Relaxed structures from a DFT study of vanadium (V, which isn't a vacancy) on Li's site in LiTaO3 (R3c)

They can include metastable forms and reference structures, such as a clean host or a free molecule. Learned potentials proposed many of the starting structures, and made any amorphous part.

A periodic cell (Li15O48Ta16V, charge +2, net moment 2 μB), relaxed in DD-RSH-CAM with forces of up to 0.14 eV/Å left:
80
Lattice="5.1374 -8.8982 0 -5.1374 -8.8982 0 -5.1374 -2.9661 -9.201" pbc="T T T"
Li -7.671 -16.286 -9.186
Li -2.612 -16.3 -9.196
Li -5.123 -11.907 -9.196
V 0.015 -11.867 -9.016
Ta -5.137 -14.828 -8.467
Ta -7.626 -10.357 -8.492
Ta -2.63 -10.325 -8.494
Ta -5.162 -6.019 -8.5
O -4.229 -19.559 -7.606
O -1.487 -11.679 -7.608
O -4.558 -4.342 -7.612
O -4.111 -16.117 -7.515
O -6.764 -15.067 -7.515
O -1.629 -15.063 -7.512
O -4.526 -13.295 -7.519
O -6.683 -11.67 -7.51
O -4.176 -10.615 -7.495
O -7.1 -8.866 -7.496
O -1.958 -8.844 -7.522
O -4.127 -7.206 -7.497
Li -5.131 -17.785 -6.933
Li -7.697 -13.354 -6.927
Li -2.574 -13.35 -6.933
Li -5.134 -8.897 -6.8
Ta -2.581 -16.314 -6.16
Ta -5.131 -11.881 -6.16
Ta -2.558 -7.405 -6.162
Ta 0 -11.866 -6.088
O -3.603 -17.61 -5.216
O -3.181 -14.787 -5.195
O -6.146 -13.16 -5.194
O -0.995 -13.177 -5.205
O -3.496 -12.109 -5.212
O -5.731 -10.337 -5.224
O -0.636 -10.338 -5.207
O -3.588 -8.695 -5.224
O -6.086 -7.653 -5.217
O -0.942 -7.642 -5.194
O -3.172 -5.865 -5.221
O -3.5 -3.173 -5.205
Li -5.139 -14.833 -4.632
Li -2.614 -10.376 -4.601
Li -7.676 -10.347 -4.593
Li -5.115 -5.973 -4.598
Ta -2.58 -13.375 -3.871
Ta -5.138 -8.898 -3.88
Ta -0.018 -8.881 -3.87
Ta -2.545 -4.446 -3.871
O -1.63 -18.033 -2.926
O -1.561 -14.641 -2.883
O -4.2 -13.578 -2.898
O 0.953 -13.578 -2.905
O -1.958 -11.829 -2.908
O -4.11 -10.187 -2.924
O 1.011 -10.18 -2.905
O -1.624 -9.117 -2.885
O -4.527 -7.362 -2.928
O 0.614 -7.363 -2.904
O -1.548 -5.741 -2.9
O -1.948 -2.922 -2.897
Li -2.563 -16.337 -2.34
Li 0.01 -11.865 -2.27
Li -5.129 -11.84 -2.341
Li -2.59 -7.41 -2.342
Ta 0.039 -14.802 -1.601
Ta -2.555 -10.438 -1.606
Ta 2.529 -10.367 -1.602
Ta 0.002 -5.939 -1.61
O -0.923 -16.196 -0.582
O -0.594 -13.312 -0.611
O -3.595 -11.683 -0.62
O 1.558 -11.658 -0.611
O -0.954 -10.614 -0.605
O -3.281 -8.894 -0.59
O 1.966 -8.831 -0.63
O -1.01 -7.244 -0.617
O -3.489 -6.174 -0.626
O 1.642 -6.155 -0.617
O -0.626 -4.401 -0.619
O -0.917 -1.613 -0.597

A periodic cell (Li15O48Ta16V, charge +1, net moment 3 μB), relaxed in DD-RSH-CAM with forces of up to 0.17 eV/Å left:
80
Lattice="5.1374 -8.8982 0 -5.1374 -8.8982 0 -5.1374 -2.9661 -9.201" pbc="T T T"
Li -7.684 -16.295 -9.192
Li -2.591 -16.308 -9.194
Li -5.126 -11.89 -9.195
V 0.003 -11.864 -8.99
Ta -5.137 -14.83 -8.481
Ta -7.651 -10.359 -8.492
Ta -2.617 -10.347 -8.491
Ta -5.145 -5.992 -8.492
O -4.526 -4.395 -7.551
O -4.199 -19.518 -7.549
O -4.116 -16.115 -7.515
O -6.76 -15.068 -7.519
O -1.619 -15.058 -7.511
O -4.53 -13.298 -7.522
O -6.695 -11.668 -7.507
O -1.542 -11.673 -7.547
O -4.199 -10.608 -7.509
O -1.954 -8.857 -7.515
O -7.086 -8.849 -7.512
O -4.122 -7.23 -7.506
Li -5.128 -17.784 -6.91
Li -7.699 -13.36 -6.905
Li -2.579 -13.35 -6.909
Li -5.136 -8.899 -6.829
Ta -2.571 -16.311 -6.175
Ta -5.136 -11.874 -6.173
Ta -2.56 -7.416 -6.173
Ta 0.001 -11.867 -6.11
O -3.588 -17.604 -5.22
O -3.177 -14.779 -5.214
O -6.152 -13.159 -5.209
O -0.993 -13.169 -5.2
O -3.507 -12.1 -5.218
O -5.737 -10.338 -5.221
O -0.627 -10.346 -5.204
O -3.58 -8.7 -5.216
O -6.085 -7.649 -5.215
O -0.936 -7.647 -5.209
O -3.171 -5.88 -5.224
O -3.508 -3.175 -5.2
Li -5.134 -14.831 -4.62
Li -7.686 -10.357 -4.593
Li -2.595 -10.381 -4.594
Li -5.119 -5.959 -4.596
Ta -2.575 -13.359 -3.878
Ta -5.137 -8.899 -3.879
Ta -0.006 -8.889 -3.877
Ta -2.559 -4.451 -3.877
O -1.626 -18.033 -2.925
O -1.565 -14.637 -2.902
O -4.197 -13.572 -2.909
O 0.947 -13.575 -2.918
O -1.955 -11.823 -2.92
O -4.116 -10.186 -2.921
O 1.012 -10.186 -2.914
O -1.617 -9.119 -2.905
O -4.528 -7.365 -2.927
O 0.622 -7.37 -2.911
O -1.557 -5.746 -2.905
O -1.949 -2.931 -2.909
Li -2.564 -16.326 -2.321
Li -5.128 -11.854 -2.324
Li 0.001 -11.866 -2.287
Li -2.581 -7.414 -2.322
Ta 0.018 -14.812 -1.598
Ta -2.556 -10.408 -1.6
Ta 2.545 -10.382 -1.598
Ta 0.001 -5.935 -1.601
O -1.002 -16.118 -0.616
O -0.601 -13.302 -0.621
O -3.587 -11.673 -0.619
O 1.555 -11.667 -0.617
O -0.945 -10.616 -0.616
O -3.18 -8.862 -0.618
O 1.967 -8.846 -0.624
O -0.996 -7.229 -0.609
O -3.506 -6.167 -0.619
O 1.623 -6.148 -0.607
O -0.618 -4.415 -0.612
O -0.948 -1.706 -0.614

A periodic cell (Li15O48Ta16V, net moment 2 μB), relaxed in DD-RSH-CAM with forces of up to 0.15 eV/Å left:
80
Lattice="5.1374 -8.8982 0 -5.1374 -8.8982 0 -5.1374 -2.9661 -9.201" pbc="T T T"
Li -7.706 -7.423 -9.194
V 0.017 -11.869 -8.901
Ta -5.137 -14.829 -8.481
Ta -7.655 -10.358 -8.502
Ta -2.617 -10.349 -8.493
Ta -5.142 -5.992 -8.498
O -4.175 -19.446 -7.531
O -4.117 -16.115 -7.517
O -6.762 -15.07 -7.522
O -1.623 -15.054 -7.511
O -4.53 -13.295 -7.524
O -6.696 -11.664 -7.508
O -1.587 -11.681 -7.525
O -4.216 -10.601 -7.519
O -1.951 -8.86 -7.512
O -7.068 -8.829 -7.523
O -4.116 -7.259 -7.521
O -4.491 -4.462 -7.517
Li -2.578 -13.361 -6.871
Li -5.141 -8.903 -6.88
Li 0.001 -8.87 -6.875
Li -2.547 -4.463 -6.878
Ta -2.562 -16.319 -6.184
Ta -5.136 -11.867 -6.176
Ta 0.017 -11.858 -6.187
Ta -2.571 -7.418 -6.178
O -3.581 -17.604 -5.219
O -3.193 -14.789 -5.222
O -6.142 -13.166 -5.217
O -1.032 -13.171 -5.161
O -3.516 -12.092 -5.215
O -5.745 -10.334 -5.219
O -0.646 -10.312 -5.166
O -3.577 -8.705 -5.21
O -6.079 -7.64 -5.21
O -0.94 -7.629 -5.216
O -3.177 -5.885 -5.226
O -3.464 -3.186 -5.212
Li -2.563 -19.266 -4.603
Li -5.129 -14.832 -4.596
Li -2.58 -10.392 -4.588
Li -5.128 -5.931 -4.608
Ta -2.536 -13.37 -3.908
Ta -5.138 -8.897 -3.88
Ta -0.03 -8.923 -3.909
Ta -2.571 -4.428 -3.897
O -1.626 -18.03 -2.924
O -1.567 -14.655 -2.886
O -4.201 -13.576 -2.918
O 0.942 -13.577 -2.922
O -1.971 -11.82 -2.905
O -4.122 -10.184 -2.917
O 1.023 -10.188 -2.913
O -1.633 -9.111 -2.888
O -4.524 -7.366 -2.924
O 0.612 -7.375 -2.914
O -1.558 -5.74 -2.918
O -1.941 -2.927 -2.901
Li -5.115 -11.875 -2.321
Li -0.006 -11.863 -2.323
Li -2.573 -7.404 -2.313
Li 2.546 -7.435 -2.319
Ta 0.014 -14.817 -1.595
Ta -2.554 -10.405 -1.603
Ta 2.547 -10.383 -1.597
Ta 0.008 -5.934 -1.637
O -0.981 -16.136 -0.6
O -0.603 -13.302 -0.621
O -3.591 -11.673 -0.62
O 1.556 -11.67 -0.615
O -0.941 -10.615 -0.614
O -3.192 -8.86 -0.609
O 1.968 -8.843 -0.628
O -1 -7.223 -0.618
O -3.499 -6.16 -0.629
O 1.634 -6.156 -0.618
O -0.616 -4.417 -0.62
O -0.942 -1.69 -0.604
Li -2.562 -13.337 0
Li 0.006 -8.903 0

A periodic cell (Li15O48Ta16V, charge -2), relaxed in DD-RSH-CAM with forces of up to 0.14 eV/Å left:
80
Lattice="5.1374 -8.8982 0 -5.1374 -8.8982 0 -5.1374 -2.9661 -9.201" pbc="T T T"
Li -5.125 -11.821 -9.154
Li -7.674 -7.441 -9.164
Li -2.605 -7.427 -9.175
V -0.004 -11.868 -8.874
Ta -5.139 -14.83 -8.471
Ta -7.711 -10.426 -8.513
Ta -2.536 -10.369 -8.511
Ta -5.165 -5.907 -8.516
O -4.124 -16.105 -7.5
O -6.751 -15.07 -7.505
O -1.629 -15.021 -7.491
O -4.536 -13.312 -7.503
O -6.728 -11.697 -7.487
O -4.256 -10.643 -7.485
O -1.908 -8.877 -7.487
O -7.11 -8.812 -7.461
O -4.078 -7.254 -7.466
O -4.299 -19.456 -7.442
O -1.549 -11.796 -7.43
O -4.416 -4.345 -7.439
Li -5.14 -8.905 -7.043
Li -2.589 -13.37 -6.834
Li 0.002 -8.868 -6.835
Li -2.54 -4.462 -6.834
Ta -2.52 -16.343 -6.206
Ta -5.127 -11.813 -6.2
Ta -2.619 -7.442 -6.208
Ta 0 -11.866 -6.133
O -3.576 -17.587 -5.194
O -3.182 -14.763 -5.215
O -6.166 -13.164 -5.217
O -3.522 -12.089 -5.198
O -5.777 -10.335 -5.185
O -3.567 -8.735 -5.181
O -0.928 -7.656 -5.21
O -6.063 -7.618 -5.179
O -3.166 -5.901 -5.201
O -0.984 -13.187 -5.132
O -0.641 -10.347 -5.134
O -3.495 -3.161 -5.138
Li -2.562 -10.408 -4.581
Li 2.545 -10.366 -4.586
Li -5.106 -5.92 -4.586
Li -0.003 -5.932 -4.578
Ta -2.582 -13.388 -3.893
Ta -5.138 -8.898 -3.879
Ta -0.02 -8.868 -3.899
Ta -2.535 -4.442 -3.897
O -1.635 -18.012 -2.923
O -1.572 -14.644 -2.882
O -4.206 -13.562 -2.913
O 0.946 -13.583 -2.921
O -1.964 -11.822 -2.919
O -4.133 -10.203 -2.919
O 1.017 -10.189 -2.919
O -1.623 -9.116 -2.886
O -4.506 -7.369 -2.926
O 0.628 -7.371 -2.91
O -1.558 -5.752 -2.914
O -1.945 -2.933 -2.888
Li -0.003 -11.867 -2.351
Li -2.529 -7.409 -2.278
Li 2.543 -7.389 -2.266
Li -0.012 -3 -2.27
Ta 0.035 -14.815 -1.597
Ta -2.565 -10.415 -1.603
Ta 2.535 -10.364 -1.601
Ta 0.002 -5.935 -1.564
O -0.951 -16.15 -0.663
O -3.234 -8.886 -0.663
O -0.947 -1.651 -0.664
O -0.6 -13.313 -0.611
O -3.59 -11.701 -0.619
O 1.561 -11.66 -0.603
O -0.958 -10.612 -0.601
O 1.932 -8.832 -0.626
O -0.981 -7.238 -0.612
O -3.483 -6.151 -0.616
O 1.623 -6.118 -0.615
O -0.644 -4.437 -0.609

A periodic cell (Li15O48Ta16V, charge +4), relaxed in HSE06 with forces of up to 0.11 eV/Å left:
80
Lattice="5.1374 -8.8982 0 -5.1374 -8.8982 0 -5.1374 -2.9661 -9.201" pbc="T T T"
Li -7.641 -16.298 -9.19
Li -2.613 -16.265 -9.196
Li -5.147 -11.925 -9.198
V 0.008 -11.868 -9.031
Ta -5.138 -14.828 -8.46
Ta -7.607 -10.328 -8.475
Ta -2.66 -10.325 -8.472
Ta -5.141 -6.043 -8.479
O -4.254 -19.593 -7.618
O -1.454 -11.686 -7.612
O -4.562 -4.308 -7.622
O -4.114 -16.134 -7.514
O -6.778 -15.056 -7.515
O -1.635 -15.047 -7.518
O -4.511 -13.285 -7.522
O -6.699 -11.688 -7.515
O -4.188 -10.586 -7.476
O -7.072 -8.871 -7.477
O -1.931 -8.848 -7.527
O -4.142 -7.233 -7.481
Li -5.139 -17.784 -6.95
Li -2.572 -13.357 -6.953
Li -7.694 -13.345 -6.952
Li -5.133 -8.898 -6.743
Ta -2.592 -16.316 -6.162
Ta -5.12 -11.888 -6.162
Ta -2.558 -7.393 -6.162
Ta -0.001 -11.867 -6.059
O -3.61 -17.624 -5.21
O -3.209 -14.794 -5.184
O -6.129 -13.177 -5.181
O -0.978 -13.211 -5.188
O -3.481 -12.111 -5.202
O -5.736 -10.338 -5.227
O -0.671 -10.34 -5.192
O -3.582 -8.698 -5.223
O -6.085 -7.648 -5.219
O -0.935 -7.617 -5.18
O -3.177 -5.855 -5.21
O -3.482 -3.143 -5.188
Li -2.643 -10.374 -4.652
Li -7.658 -10.32 -4.652
Li -5.138 -14.829 -4.615
Li -5.101 -6.001 -4.648
Ta -2.579 -13.428 -3.893
Ta -5.139 -8.898 -3.882
Ta -0.058 -8.853 -3.894
Ta -2.5 -4.42 -3.892
O -1.651 -18.02 -2.938
O -1.569 -14.682 -2.851
O -4.196 -13.581 -2.891
O 0.958 -13.539 -2.888
O -1.921 -11.856 -2.893
O -4.112 -10.212 -2.933
O 0.973 -10.199 -2.888
O -1.65 -9.097 -2.854
O -4.506 -7.353 -2.935
O 0.609 -7.368 -2.893
O -1.55 -5.737 -2.889
O -1.91 -2.912 -2.859
Li -2.595 -16.339 -2.379
Li -5.104 -11.875 -2.388
Li -2.574 -7.379 -2.392
Li 0.004 -11.866 -2.24
Ta 0.102 -14.747 -1.67
Ta -2.54 -10.518 -1.68
Ta 2.446 -10.338 -1.674
Ta 0.004 -5.935 -1.608
O -0.593 -13.333 -0.603
O -3.609 -11.687 -0.616
O 1.578 -11.642 -0.6
O -0.976 -10.607 -0.599
O 1.968 -8.814 -0.626
O -1.026 -7.267 -0.619
O -3.479 -6.18 -0.615
O 1.668 -6.155 -0.616
O -0.639 -4.369 -0.624
O -0.789 -16.385 -0.533
O -3.52 -8.912 -0.54
O -0.824 -1.395 -0.536

A periodic cell (Li15O48Ta16V, charge +3, atomic moments summing to 0.9 μB), relaxed in HSE06 with forces of up to 0.19 eV/Å left:
80
Lattice="5.1374 -8.8982 0 -5.1374 -8.8982 0 -5.1374 -2.9661 -9.201" pbc="T T T"
Li -7.664 -16.291 -9.18
Li -2.616 -16.292 -9.185
V 0.014 -11.796 -8.976
Ta -5.136 -14.827 -8.468
Ta -7.592 -10.348 -8.503
Ta -2.668 -10.33 -8.476
Ta -5.167 -6.02 -8.516
O -4.238 -19.57 -7.617
O -1.5 -11.687 -7.59
O -4.575 -4.29 -7.642
O -4.118 -16.134 -7.514
O -6.77 -15.049 -7.511
O -1.638 -15.049 -7.516
O -4.508 -13.288 -7.521
O -6.695 -11.694 -7.51
O -4.205 -10.582 -7.482
O -7.077 -8.871 -7.496
O -1.941 -8.848 -7.532
O -4.14 -7.199 -7.493
Li -7.711 -13.349 -6.956
Li -5.136 -17.78 -6.934
Li -2.574 -13.355 -6.945
Li -5.139 -8.878 -6.768
Ta -2.588 -16.317 -6.165
Ta -5.127 -11.885 -6.159
Ta -2.558 -7.4 -6.168
Ta -0.012 -11.869 -6.062
O -3.605 -17.629 -5.218
O -3.197 -14.794 -5.184
O -6.129 -13.185 -5.185
O -0.977 -13.211 -5.189
O -3.485 -12.105 -5.206
O -5.748 -10.347 -5.219
O -0.667 -10.344 -5.195
O -3.584 -8.704 -5.232
O -6.083 -7.649 -5.225
O -0.94 -7.631 -5.188
O -3.188 -5.86 -5.215
O -3.491 -3.155 -5.207
Li -5.133 -14.849 -4.62
Li -2.631 -10.372 -4.612
Li -7.677 -10.335 -4.603
Li -5.111 -5.999 -4.644
Ta -2.575 -13.394 -3.874
Ta -5.139 -8.901 -3.887
Ta -0.028 -8.883 -3.874
Ta -2.515 -4.436 -3.894
O -1.637 -18.017 -2.932
O -1.576 -14.676 -2.852
O -4.206 -13.563 -2.894
O 0.947 -13.541 -2.892
O -1.935 -11.839 -2.9
O -4.114 -10.202 -2.932
O 1.007 -10.183 -2.89
O -1.636 -9.103 -2.864
O -4.513 -7.356 -2.937
O 0.622 -7.359 -2.907
O -1.562 -5.751 -2.893
O -1.927 -2.92 -2.887
Li -2.588 -16.35 -2.368
Li -5.12 -11.842 -2.356
Li -2.583 -7.405 -2.374
Li 0.012 -11.833 -2.25
Ta 0.087 -14.754 -1.661
Ta -2.559 -10.462 -1.629
Ta 2.534 -10.36 -1.614
Ta 0.009 -5.934 -1.621
O -0.603 -13.336 -0.598
O -3.59 -11.696 -0.614
O 1.577 -11.657 -0.605
O -0.957 -10.612 -0.606
O -3.393 -8.907 -0.56
O 1.966 -8.822 -0.622
O -0.998 -7.27 -0.624
O -3.486 -6.177 -0.621
O 1.66 -6.147 -0.62
O -0.65 -4.391 -0.624
O -0.861 -1.524 -0.587
O -0.827 -16.345 -0.539
Li 0.011 -8.962 -0.013

A periodic cell (Li15O48Ta16V, charge +2, atomic moments summing to 1.9 μB), relaxed in HSE06 with forces of up to 0.16 eV/Å left:
80
Lattice="5.1374 -8.8982 0 -5.1374 -8.8982 0 -5.1374 -2.9661 -9.201" pbc="T T T"
Li -7.675 -16.284 -9.175
Li -2.614 -16.301 -9.189
Li -5.119 -11.907 -9.188
V 0.034 -11.855 -9.005
Ta -5.135 -14.829 -8.473
Ta -7.626 -10.352 -8.491
Ta -2.629 -10.329 -8.497
Ta -5.166 -6.014 -8.511
O -4.225 -19.531 -7.583
O -1.49 -11.695 -7.605
O -4.545 -4.321 -7.622
O -4.119 -16.136 -7.517
O -6.772 -15.05 -7.517
O -1.638 -15.045 -7.513
O -4.506 -13.294 -7.521
O -6.692 -11.687 -7.513
O -4.187 -10.598 -7.497
O -7.067 -8.857 -7.503
O -1.942 -8.844 -7.522
O -4.136 -7.219 -7.501
Li -5.134 -17.783 -6.917
Li -7.703 -13.353 -6.915
Li -2.571 -13.345 -6.921
Li -5.128 -8.894 -6.794
Ta -2.58 -16.315 -6.168
Ta -5.131 -11.882 -6.167
Ta -2.559 -7.404 -6.17
Ta -0.002 -11.861 -6.085
O -3.595 -17.626 -5.221
O -3.199 -14.786 -5.199
O -6.138 -13.177 -5.199
O -0.987 -13.195 -5.204
O -3.487 -12.095 -5.214
O -5.749 -10.337 -5.227
O -0.663 -10.338 -5.206
O -3.581 -8.708 -5.226
O -6.08 -7.638 -5.217
O -0.934 -7.628 -5.199
O -3.192 -5.862 -5.227
O -3.494 -3.158 -5.203
Li -5.14 -14.833 -4.621
Li -2.618 -10.374 -4.592
Li -7.678 -10.349 -4.584
Li -5.115 -5.973 -4.588
Ta -2.58 -13.378 -3.879
Ta -5.138 -8.9 -3.885
Ta -0.018 -8.887 -3.876
Ta -2.547 -4.449 -3.878
O -1.639 -18.021 -2.931
O -1.571 -14.66 -2.883
O -4.208 -13.558 -2.901
O 0.944 -13.565 -2.905
O -1.935 -11.828 -2.913
O -4.117 -10.201 -2.927
O 1 -10.198 -2.911
O -1.634 -9.101 -2.882
O -4.514 -7.364 -2.927
O 0.635 -7.365 -2.908
O -1.559 -5.762 -2.902
O -1.935 -2.924 -2.902
Li -2.564 -16.341 -2.327
Li 0.014 -11.867 -2.262
Li -5.132 -11.84 -2.333
Li -2.592 -7.41 -2.327
Ta 0.034 -14.801 -1.606
Ta -2.55 -10.443 -1.616
Ta 2.535 -10.371 -1.607
Ta 0.004 -5.942 -1.617
O -0.919 -16.214 -0.578
O -0.614 -13.312 -0.611
O -3.586 -11.692 -0.618
O 1.563 -11.673 -0.615
O -0.944 -10.602 -0.608
O -3.301 -8.89 -0.587
O 1.955 -8.833 -0.628
O -0.995 -7.26 -0.616
O -3.487 -6.165 -0.621
O 1.652 -6.137 -0.62
O -0.645 -4.406 -0.618
O -0.906 -1.623 -0.615

A periodic cell (Li15O48Ta16V, charge +1, atomic moments summing to 2.7 μB), relaxed in HSE06 with forces of up to 0.13 eV/Å left:
80
Lattice="5.1374 -8.8982 0 -5.1374 -8.8982 0 -5.1374 -2.9661 -9.201" pbc="T T T"
Li -7.685 -16.297 -9.185
Li -2.588 -16.308 -9.186
Li -5.126 -11.888 -9.188
V 0.004 -11.863 -8.962
Ta -5.138 -14.831 -8.485
Ta -7.658 -10.363 -8.497
Ta -2.612 -10.351 -8.496
Ta -5.143 -5.986 -8.497
O -4.214 -19.493 -7.539
O -4.121 -16.13 -7.518
O -6.771 -15.055 -7.522
O -1.628 -15.042 -7.513
O -4.514 -13.294 -7.526
O -6.705 -11.684 -7.509
O -1.555 -11.698 -7.537
O -4.208 -10.594 -7.512
O -1.935 -8.857 -7.518
O -7.069 -8.848 -7.516
O -4.129 -7.246 -7.51
O -4.497 -4.394 -7.541
Li -5.132 -17.778 -6.898
Li -2.583 -13.354 -6.897
Li -2.556 -4.462 -6.893
Li -5.137 -8.899 -6.828
Ta -2.57 -16.315 -6.18
Ta -5.135 -11.872 -6.178
Ta -2.563 -7.417 -6.179
Ta 0.001 -11.867 -6.113
O -3.582 -17.62 -5.221
O -3.193 -14.779 -5.217
O -6.143 -13.175 -5.211
O -0.987 -13.187 -5.2
O -3.496 -12.088 -5.219
O -5.754 -10.334 -5.223
O -0.646 -10.341 -5.204
O -3.575 -8.716 -5.218
O -6.073 -7.636 -5.217
O -0.927 -7.632 -5.211
O -3.187 -5.877 -5.227
O -3.495 -3.16 -5.2
Li -5.133 -14.831 -4.612
Li -7.686 -10.356 -4.587
Li -2.596 -10.382 -4.588
Li -5.118 -5.959 -4.589
Ta -2.576 -13.362 -3.882
Ta -5.138 -8.899 -3.882
Ta -0.008 -8.888 -3.882
Ta -2.557 -4.45 -3.881
O -1.638 -18.019 -2.928
O -1.571 -14.654 -2.902
O -4.208 -13.559 -2.911
O 0.937 -13.56 -2.92
O -1.937 -11.821 -2.923
O -4.122 -10.203 -2.923
O 1.004 -10.202 -2.916
O -1.63 -9.105 -2.905
O -4.51 -7.362 -2.93
O 0.638 -7.367 -2.914
O -1.563 -5.761 -2.907
O -1.931 -2.926 -2.91
Li -2.565 -16.326 -2.315
Li -5.127 -11.855 -2.317
Li 0.001 -11.866 -2.28
Li -2.581 -7.413 -2.315
Ta 0.019 -14.812 -1.603
Ta -2.556 -10.411 -1.605
Ta 2.543 -10.381 -1.604
Ta 0.001 -5.935 -1.603
O -0.99 -16.142 -0.618
O -0.618 -13.3 -0.623
O -3.581 -11.691 -0.622
O 1.563 -11.684 -0.618
O -0.934 -10.601 -0.618
O -3.206 -8.86 -0.62
O 1.949 -8.842 -0.628
O -0.992 -7.246 -0.611
O -3.493 -6.153 -0.622
O 1.635 -6.136 -0.61
O -0.634 -4.41 -0.615
O -0.933 -1.684 -0.615

A periodic cell (Li15O48Ta16V, atomic moments summing to 1.9 μB), relaxed in HSE06 with forces of up to 0.11 eV/Å left:
80
Lattice="5.1374 -8.8982 0 -5.1374 -8.8982 0 -5.1374 -2.9661 -9.201" pbc="T T T"
Li -7.703 -16.305 -9.193
Li -5.133 -11.865 -9.193
Li -7.702 -7.427 -9.185
V 0.02 -11.867 -8.849
Ta -5.138 -14.83 -8.491
Ta -7.681 -10.373 -8.508
Ta -2.604 -10.359 -8.504
Ta -5.138 -5.968 -8.506
O -4.198 -19.428 -7.498
O -4.125 -16.126 -7.522
O -6.771 -15.055 -7.528
O -1.628 -15.028 -7.517
O -4.516 -13.294 -7.531
O -6.715 -11.684 -7.511
O -1.608 -11.711 -7.509
O -4.226 -10.59 -7.525
O -1.927 -8.866 -7.518
O -7.062 -8.827 -7.526
O -4.12 -7.267 -7.523
O -4.458 -4.454 -7.49
Li -2.59 -13.367 -6.86
Li -5.143 -8.902 -6.885
Li 0 -8.86 -6.861
Li -2.538 -4.465 -6.858
Ta -2.556 -16.323 -6.199
Ta -5.139 -11.864 -6.187
Ta 0.009 -11.859 -6.181
Ta -2.574 -7.422 -6.192
O -3.573 -17.611 -5.219
O -3.204 -14.784 -5.23
O -6.139 -13.179 -5.224
O -1.014 -13.19 -5.172
O -3.509 -12.081 -5.219
O -5.763 -10.331 -5.225
O -0.655 -10.322 -5.166
O -3.569 -8.724 -5.215
O -6.064 -7.626 -5.216
O -0.929 -7.622 -5.224
O -3.187 -5.888 -5.224
O -3.465 -3.168 -5.192
Li -2.563 -19.26 -4.593
Li -5.129 -14.832 -4.593
Li -2.582 -10.394 -4.585
Li -5.121 -5.935 -4.599
Ta -2.547 -13.374 -3.913
Ta -5.139 -8.897 -3.887
Ta -0.023 -8.91 -3.912
Ta -2.568 -4.427 -3.903
O -1.637 -18.015 -2.93
O -1.578 -14.673 -2.89
O -4.204 -13.565 -2.921
O 0.935 -13.568 -2.919
O -1.951 -11.822 -2.913
O -4.127 -10.205 -2.926
O 1.015 -10.198 -2.912
O -1.642 -9.094 -2.895
O -4.505 -7.364 -2.93
O 0.625 -7.377 -2.911
O -1.564 -5.749 -2.915
O -1.918 -2.926 -2.898
Li -5.11 -11.877 -2.314
Li -0.003 -11.863 -2.315
Li -2.572 -7.399 -2.307
Li 2.544 -7.437 -2.312
Ta 0.009 -14.819 -1.603
Ta -2.554 -10.406 -1.616
Ta 2.551 -10.385 -1.606
Ta 0.004 -5.932 -1.628
O -0.965 -16.167 -0.602
O -0.624 -13.303 -0.625
O -3.582 -11.685 -0.623
O 1.571 -11.686 -0.617
O -0.933 -10.597 -0.622
O -3.223 -8.861 -0.617
O 1.951 -8.843 -0.632
O -0.995 -7.231 -0.613
O -3.496 -6.147 -0.629
O 1.641 -6.144 -0.619
O -0.627 -4.413 -0.615
O -0.923 -1.657 -0.606

A periodic cell (Li15O48Ta16V, charge -2), relaxed in HSE06 with forces of up to 0.23 eV/Å left:
80
Lattice="5.1374 -8.8982 0 -5.1374 -8.8982 0 -5.1374 -2.9661 -9.201" pbc="T T T"
Li -5.155 -11.797 -9.159
Li -2.609 -7.461 -9.183
Li -7.638 -7.425 -9.174
V -0.009 -11.877 -8.69
Ta -5.137 -14.829 -8.5
Ta -7.878 -10.482 -8.511
Ta -2.402 -10.493 -8.513
Ta -5.131 -5.725 -8.513
O -4.12 -16.105 -7.518
O -6.748 -15.078 -7.521
O -1.601 -15.005 -7.509
O -4.539 -13.309 -7.52
O -6.753 -11.678 -7.51
O -4.192 -10.643 -7.513
O -7.13 -8.855 -7.494
O -1.921 -8.913 -7.507
O -4.105 -7.191 -7.49
O -4.342 -19.319 -7.381
O -1.666 -11.902 -7.37
O -4.258 -4.372 -7.381
Li -5.135 -8.903 -7.073
Li -7.576 -13.367 -6.786
Li -2.645 -13.446 -6.786
Li -0.04 -8.782 -6.793
Ta -2.515 -16.363 -6.237
Ta -5.113 -11.796 -6.229
Ta -2.639 -7.438 -6.239
Ta -0.004 -11.869 -6.129
O -3.58 -17.578 -5.192
O -3.196 -14.785 -5.229
O -6.142 -13.166 -5.235
O -3.531 -12.098 -5.191
O -5.79 -10.322 -5.217
O -3.576 -8.751 -5.213
O -6.049 -7.615 -5.206
O -0.938 -7.634 -5.226
O -3.153 -5.906 -5.192
O -0.983 -13.224 -5.129
O -0.676 -10.336 -5.125
O -3.472 -3.141 -5.126
Li -2.581 -10.415 -4.583
Li 2.546 -10.346 -4.589
Li -5.092 -5.928 -4.585
Li -0.004 -5.929 -4.556
Ta -2.574 -13.408 -3.904
Ta -5.138 -8.898 -3.893
Ta -0.044 -8.863 -3.91
Ta -2.521 -4.425 -3.908
O -1.651 -17.982 -2.939
O -1.568 -14.684 -2.881
O -4.191 -13.587 -2.894
O 0.95 -13.574 -2.924
O -1.95 -11.833 -2.923
O -4.15 -10.233 -2.937
O 1.005 -10.191 -2.924
O -1.658 -9.099 -2.884
O -4.474 -7.373 -2.938
O 0.6 -7.37 -2.892
O -1.54 -5.726 -2.893
O -1.91 -2.912 -2.884
Li -0.003 -11.868 -2.36
Li -2.515 -7.376 -2.278
Li 2.516 -7.394 -2.269
Li 0.009 -3.023 -2.274
Ta 0.046 -14.815 -1.619
Ta -2.575 -10.429 -1.626
Ta 2.526 -10.352 -1.627
Ta 0.003 -5.933 -1.5
O -0.905 -16.19 -0.651
O -3.289 -8.914 -0.654
O -0.945 -1.588 -0.653
O -0.623 -13.318 -0.628
O -3.575 -11.738 -0.637
O 1.576 -11.678 -0.623
O -0.953 -10.593 -0.617
O 1.889 -8.829 -0.642
O -1.048 -7.23 -0.59
O 1.657 -6.18 -0.593
O -3.463 -6.123 -0.63
O -0.597 -4.38 -0.583
